We ran rev-vdW-DF2 on an isolated sheet of 1T-titanium ditelluride (3 layers) and found that its cleavage energy is 0.4 J/m2.
We ran LDA on the (10-10) surface of NiAs-type nickel(II) telluride in P63/mmc, no. 194 (3.4 Å film) and found that its work function is 4.5 eV.
When a neutral V(O) center (site 1 of 6) in CaZnO2 in P3m1, no. 156 (36-atom cell) is calculated with GGA-PBEsol, the mean outward shift of the defect site's first shell of neighbours is -0.009 Å and the largest shift of a host atom is 0.070 Å.
We ran GGA-PBEsol on YNi2Pt3 in Cmmm, no. 65 and found that its volume is 16 Å³/atom.
When B substituting for Si (next to 4 N) in La2Si3N4O3 in P-421m (8.33% B) is calculated with WC, the net spin moment of the cell is 1 μB and the largest spin moment on one atom is 0.125 μB.
We ran GGA-PBEsol on cubic Mn3Ga in Fm-3m (remark: not the ground state; doubtful: the cells may be in different spin or electronic states, so their differences needn't come from the stated change) and found that its density of states within about 0.2 eV of the Fermi level is 1.380 states/eV per atom.
We ran GGA-PBEsol on Ni3Al4 in C2/m, no. 12 and found that its lattice constant a is 11.32 Å, its lattice constant b is 3.843 Å, its lattice constant c is 4.742 Å, its density is 4.803 g/cm³, its mean distance to the nearest neighbour is 2.392 Å and its β of the conventional cell is 107.8 °.
When a thin (110)-oriented layer of cadmium selenide (about 9 Å thick) is calculated with r²SCAN, the ionization potential is 6.0 eV.
When a neutral V(Al) center (next to 8 Al and 4 Cu) in CuAl3 in P4/mmm, no. 123 (32-atom cell, Cu-rich) is calculated with LDA (remark: doubtful: it includes the strain energy of another functional's geometry), the formation energy is 1.4 eV.
When LaScTa2O8 in Cm, no. 8 is calculated with HSEsol, the calculated band gap is 4.9 eV.
We ran GGA-PBEsol on the (11-20) surface of In3P2As in P3m1, no. 156 (4.2 Å film) and found that its surface energy is 0.5 J/m2.
When the (10-10) surface of ordered Sn0.25Ge0.75 in P-3m1, no. 164 (10.8 Å film, hydrogen-capped) is calculated with r²SCAN, the surface energy relative to the bulk and H2 molecules is 0.285 J/m².
We ran HSE on ordered InTe0.5Se0.5 in P63mc, no. 186 and found that its calculated smallest direct gap is 0.865 eV.
In experiments on GaAl2N3 (alloy, P63mc), the band gap is 4.87 eV (film, optical transmittance and reflectance). When the (11-20) surface of GaAl2N3 in P-3m1, no. 164 (5.8 Å film) is calculated with GGA-PBEsol, the calculated band gap is 0.2 eV.
We ran r²SCAN on Zr substituting for Hf in a sheet of HfTiSe4 (1 in 6) and found that its substitution energy is 0.0 eV.
We ran GGA-PBEsol on Ca2ZrRuO6 in I4/m and found that its volume is 12 Å³/atom.
We ran revPBE on Zr12MnNiTe4 in P-62m, no. 189 (remark: doubtful: it includes the strain energy of another functional's geometry) and found that its energy of mixing from Zr6MnTe2 and Zr6NiTe2 in the P-62m structure is -3.616 meV/atom.
We ran HSE06@PBE on Ge3N4 in P31c and found that its calculated widest gap near the Fermi level is 3.386 eV and its calculated gap between filled and empty levels is 3.386 eV.
We ran GGA-PBEsol on a neutral H interstitial in alpha-VSO5 in P4/n (28-atom cell) (remark: doubtful: two programs disagree under PBEsol) and found that its largest spin moment on one atom is 1.098 μB.
We ran GGA-PBEsol on the (100) surface of Ca2Au2Pb in P4/mbm (11.9 Å film) and found that its surface energy is 0.9 J/m2.
When a neutral v(Ti) center in TiVGe4 in F222, no. 22 (36-atom cell) is calculated with r²SCAN, the mean outward shift of the defect site's first shell of neighbours is -0.072 Å and the largest shift of a host atom is 0.159 Å.
We ran GGA-PBEsol on the (010) surface of Al3NPAs in Imm2, no. 44 (3.7 Å film) and found that its ionization potential is 5.0 eV.
We ran PET-MAD-S 1.6+D3(BJ) (machine-learned potential) on ScAlB2N4 in Pm, no. 6 and found that its bulk modulus is 217 GPa.
When the (100) surface of ordered Ge0.5Si0.5O2 in P21, no. 4 (13.2 Å film) is calculated with RPBE (remark: doubtful: it includes the strain energy of another functional's geometry), the surface energy is 1.4 J/m2.
When the (010) surface of PtGe2 in Pnnm (6.2 Å film) is calculated with LDA, the work function is 4.8 eV.
We ran GGA-PBEsol on a neutral Te-on-Ge antisite in alpha-GeTe in R3m (32-atom cell) and found that its mean outward shift of the defect site's first shell of neighbours is 0.123 Å and its largest shift of a host atom is 0.209 Å.
When an isolated sheet of MgSn2GeO4 is calculated with r²SCAN (remark: doubtful), the electron affinity is 2.7 eV.
We ran GGA-PBEsol on the (10-10) surface of Pb2CGe in P63mc, no. 186 (3.6 Å film) and found that its work function is 4.2 eV.
We ran GGA-PBE on a Hg(Al) center in aluminum arsenide (1 in 27) (remark: doubtful) and found that its net spin moment of the cell is 0.222 μB and its largest spin moment on one atom is 0.012 μB.
We ran LDA on a neutral As(Al) center (site 2 of 5) in Al5GaAs2Sb4 in C2, no. 5 (36-atom cell) and found that its mean outward shift of the defect site's first shell of neighbours is 0.099 Å and its largest shift of a host atom is 0.117 Å.
We ran GGA-PBE on a neutral Sb(Mn) center in half-Heusler MnPtSb (24-atom cell) and found that its net spin moment of the cell is 28.61 μB and its largest spin moment on one atom is 3.895 μB.
When a neutral Cd(i) center in cubic perovskite rubidium cadmium fluoride (40-atom cell, from the pure elements) is calculated with LDA (remark: doubtful: it includes the strain energy of another functional's geometry), the formation energy is 2.4 eV.